{"formula": "rock-salt SrTe", "sg": "Fm-3m", "case": "+1.2% uniaxial strain along [001]", "experiment": "unstrained SrTe (Fm-3m): smallest direct gap = 3.6 eV (optical spectroscopy)", "xc": "GW (G0W0@PBE)", "calculated E_g (direct) [eV]": 3.714}